DFT results

[DD-r²SCANH with spin-orbit coupling] monoclinic niobyl phosphate (Cc): calculated electronic band gap = 6.13 eV
[an optimally tuned hybrid with spin-orbit coupling] chalcopyrite magnesium silicon arsenide: calculated electronic band gap = 1.98 eV; vs experimental value: band gap 1.83 eV
[hybrid DFT (HSE06)] tetragonal CdTl₂GePo₄ (I4̄2m): calculated electronic band gap = 0.19 eV
[hybrid DFT (HSE06)] CuGaSiSe4 (I-4): calculated electronic band gap = 2.66 eV
[DD-r²SCANH with spin-orbit coupling] tetragonal Zn₃BeTe₄ (zinc beryllium telluride) (I4̄2m): calculated electronic band gap = 2.71 eV
[hybrid DFT (HSE06)] tetragonal ordered Mg₀.₅Zn₀.₅S (I4̄2d): calculated electronic band gap = 3.98 eV
[DFT (r2SCAN)] Zr2Te3 (P-31c): calculated electronic band gap = 0.00 eV
[hybrid DFT (HSE06)] monoclinic Ca₂P₂Se₆ (P2₁/c): calculated electronic band gap = 3.20 eV
[hybrid DFT (HSE06)] Cd2SbBr (I-42d): calculated electronic band gap = 1.20 eV
[hybrid DFT (HSE06)] monoclinic Zn₂CoTa₂O₈ (zinc cobalt tantalum oxide) (C2/c): calculated electronic band gap = 4.55 eV
[r²SCAN+rVV10] orthorhombic HfTi₂N₂ (hafnium titanium nitride) (Immm): calculated electronic band gap = 0.00 eV
[DD-r²SCANH with spin-orbit coupling] tetragonal distrontium zinc disilicate (P4̄2₁m): calculated electronic band gap = 7.81 eV
[hybrid DFT (HSE06)] orthorhombic MgScCrS₄ (magnesium scandium chromium sulfide) (Imma): calculated electronic band gap = 2.52 eV
[HSEsol] tetragonal AgMg₂AlTe₄ (silver magnesium aluminum telluride) (I4̄2m): calculated electronic band gap = 2.63 eV
[hybrid DFT (HSE06)] orthorhombic ordered Sc₀.₅Ga₀.₅N (Pna2₁): calculated electronic band gap = 4.56 eV
[G0W0 with spin-orbit coupling] tetragonal Ga₂GeSe (P4̄m2): calculated electronic band gap = 0.89 eV